Computed values

According to B3PW91, ordered Cd0.5Hg0.25Zn0.25Se (Cm, #8) (under biaxial strain of +1.6% in the (001) plane) has a calculated smallest direct gap of 1.288 eV.
According to RS-DDH, NbRhSi (F-43m) (on the lattice of NbRhGe) has a calculated smallest direct gap of 1.115 eV.
At the DFT-r2SCAN level, RuSr4N4 (C2/c, #15) shows a mean distance from Sr to its 4 nearest neighbours of 2.650 Å.
According to DFT-PBEsol, La4Se3S (Pm-3m) has a resistivity at 300 K of 17.3 μΩ cm.
At the GW (G0W0 from r2SCAN) level, silver aluminium selenide (AgAlSe2) (P42/m, #84) shows a calculated band gap of 4.02 eV. Measurements on AgAlSe2 (I-42d) find a band gap of 2.55 eV.
At the PET-OMAD-S (machine-learned potential) level, Cu2Ni (I4/mmm, #139) (uniaxial strain ∥ [110]: -1.6%) shows a lowest optical phonon at the zone centre (negative if imaginary) of 149.9 cm⁻¹.
According to SevenNet-0 (machine-learned potential), CdGa2O4 (P-42m) (-1.2% biaxial strain in the (001) plane) has a volume of 14.5 Å³ per atom.
According to HSE12s, Rh2MnSc (P4/mmm, #123) has a volume of 15.4 Å³ per atom.
According to DFT-r2SCAN, HfCu2P2 (P-3m1, #164) has a density of states within about 0.2 eV of the Fermi level of 0.106 states/eV per atom.
According to DFT (LDA), LiBeSb (F-43m) has a volume of 17.3 Å³ per atom. Experiment gives LiBeSb (P63mc) a volume of 16.78 Å³/atom (diffraction).
According to DFT-PBEsol, ordered YIn0.5Al0.5N2 (P3m1, #156) has a shear modulus (Hill average) of 38.35 GPa, a Young's modulus (Hill average) of 104.7 GPa, an elastic constant C11 of 188.8 GPa, an elastic constant C12 of 106.4 GPa and an elastic constant C13 of 105.9 GPa.
According to DFT-HSE06, gallium(III) nitride (GaN) (remark: without LO-TO splitting) has a top optical phonon of 708 cm⁻¹. In experiments on GaN (P63mc), the highest zone-centre phonon is 692 cm⁻¹ (300 K, inelastic x-ray scattering).
According to PET-MAD-S 1.6 (machine-learned potential), Cs2SiCl4Br2 (I4/mmm) has a shear modulus (Hill average) of 7.67 GPa, a Young's modulus (Hill average) of 18.76 GPa, an elastic constant C11 of 24.65 GPa, an elastic constant C12 of 6.56 GPa, an elastic constant C13 of 6.55 GPa and an elastic constant C33 of 15.50 GPa.
According to r2SCAN+D4+SOC, Mg2Zn2STe3 (Pmm2) (remark: doubtful) has a hole mass (harmonic mean over directions) of 0.349 m_e.
According to MACE-MPA-0 (machine-learned potential), SnCrS2 (R-3m, #166) (remark: not the ground state) has an elastic constant C44 of 1.47 GPa, a Poisson's ratio (Hill average) of 0.407, a longitudinal speed of sound in a polycrystal of 3.859 km/s, a transverse speed of sound in a polycrystal of 1.530 km/s and an elastic Debye temperature of 184.3 K.
According to DFT-r2SCAN, CoSnSi (P21/m) has a bulk modulus of 116 GPa.
According to PBEsol on HSE06 bands + SOC, ordered Sc0.5In0.25Al0.25N (Pm, #6) (under biaxial strain of +0.5% in the (010) plane) has an electron mobility at 300 K (mean over directions) of 405.4 cm²/(V s), an electron mobility at 300 K (in the strained plane, on average) of 352.9 cm²/(V s), an electron mobility at 300 K (normal to the strained plane) of 510.4 cm²/(V s), a hole mobility at 300 K (mean over directions) of 13.51 cm²/(V s), a hole mobility at 300 K (in the strained plane, on average) of 18.62 cm²/(V s) and a hole mobility at 300 K (normal to the strained plane) of 3.299 cm²/(V s).
According to DFT-r2SCAN, barium zincate (BaZnO2) (P3121, #152) (uniaxial strain ∥ [1-100]: -1%) has an energy relative to the unstrained cell of 0.465 meV/atom and a uniaxial stress, positive in tension of -0.903 GPa.
According to DFT-PBEsol, ordered In0.5Ga0.5S0.5Te0.25Se0.25 (Pm, #6) (remark: doubtful) has a mean electronic relative permittivity of 12.48 and a long-wavelength refractive index (mean over directions) of 3.533.
At the DFT-HSE06 level, NaBrCl2 (P63/mmc, #194) shows a calculated smallest direct gap of 3.190 eV.
At the HSE06+D3 level, SnAu2Br6 (R-3, #148) (at p = 4 GPa) shows a calculated band gap of 1.44 eV.
At the DFT-PBEsol level, Be3Ba3AsP2H3 (R3, #146) shows a static permittivity of 14.7.
According to DFT-HSE06, Ga2FeMn (Fm-3m, #225) (using the MnFeAl2 cell parameters) (remark: without LO-TO splitting) has a top optical phonon of 219 cm⁻¹.
At the PBEsol+SOC level, RbY2TlS4 (P-6m2) (remark: without LO-TO splitting) shows a top optical phonon of 305 cm⁻¹.